LaBr<sub>4</sub>O<sub>4</sub>Cl (Pc, monoclinic) | r²SCAN+rVV10 | enthalpy of formation: -0.92 eV per atom
Pt<sub>5</sub>MgP (P4/mmm, tetragonal) | DFT (r2SCAN) | ħω_p (r²SCAN): 4.45 eV | line resistivity at 8 nm linewidth and 300 K (square cross-section, r2SCAN): 31.0 μΩ·cm | ρ<sub>ph</sub>(77 K) from Ziman's formula with r2SCAN: 2.67 μΩ·cm | phonon-limited TCR at 300 K: 0.36 % per K | τ<sub>Drude</sub> (300 K, r2SCAN): 16.7 fs | resistivity ratio of the least conductive to the most conductive direction at the r2SCAN level: 1.02
WNbLiO<sub>6</sub> (R3, rhombohedral) | hybrid DFT (HSE06) | computed band gap: 4.47 eV
HfKCsCl<sub>6</sub> (P2<sub>1</sub>/m, monoclinic) | DFT (r2SCAN) | mean atomic volume: 30.1 Å3/atom
AgGaBr4 (I41/a) | hybrid DFT (HSE06) | computed band gap: 3.71 eV
LaRa<sub>2</sub>I<sub>2</sub>Br<sub>5</sub> (P2<sub>1</sub>/m, monoclinic) | r²SCAN+rVV10 | low-frequency dielectric constant: 9.2
AlGa<sub>2</sub>Y<sub>2</sub>Si (P-6m2, hexagonal) | r²SCAN, from the Fermi surface | directionally averaged Drude plasma energy: 4.41 eV
ordered Ba<sub>0.5</sub>Sr<sub>0.5</sub>O (Fd-3m, cubic) | a calculation of effective masses (r²SCAN on HSE06's structure, without spin-orbit coupling) | depth of the highest opposite-spin valence state below the valence band maximum: 0.00 eV
CuGe<sub>2</sub>P<sub>3</sub> (Cc, monoclinic) | HSE06+D3 | mean atomic volume: 18.5 Å3/atom
PbNa<sub>5</sub>H (C2/m, monoclinic) | DFT (r2SCAN) | density: 2.99 g/cc | total density of states (TDOS) at E<sub>F</sub>: 0.10 per eV per atom
Cs<sub>2</sub>HfB<sub>2</sub>O<sub>6</sub> (R-3m, rhombohedral) | r²SCAN+rVV10 | enthalpy of formation: -2.86 eV per atom
ZrAlF<sub>7</sub> (Cmme, orthorhombic), temperature: 300 | DFT (r2SCAN) | Γ<sub>4ph</sub>/Γ<sub>total</sub> of heat-carrying phonons at 300 K (r2SCAN, BTE): 11 % | mean free path above which phonons carry half of the heat at 300 K (Boltzmann transport, r²SCAN): 8.9 nm
BaS (P63/mmc) | DFT (r2SCAN) | mean atomic volume: 33.0 Å3/atom; vs measured: BaS (Fm-3m): volume = 32.58 Å³/atom (diffraction)
ordered Zr<sub>0.5</sub>Ti<sub>0.5</sub>O<sub>2</sub> (P2/c, monoclinic) | DFT (r2SCAN) | optical permittivity ε<sub>opt</sub>: 5.66 | minimum optical phonon frequency at q = 0: 140 1/cm | wavenumber of the highest vibrational mode at the Brillouin zone center with TO–LO splitting: 830 1/cm | mean polar phonon frequency: 230 1/cm
SiCl4 (I41/amd) | DFT-LDA | TDDFT absorption depth at 30.4 nm: 373.2 nm | TDDFT absorption depth at 58.4 nm: 12.0 nm | TDDFT reflectance at 30.4 nm: 0.26 % | TDDFT reflectance at 58.4 nm: 8.1 % | α⁻¹(30.4 nm)/α⁻¹(58.4 nm): 31.1
PaAs (Fm-3m) | PBEsol with the coupling to phonons | electronic specific heat coefficient γ: 6.30 mJ/(mol K²)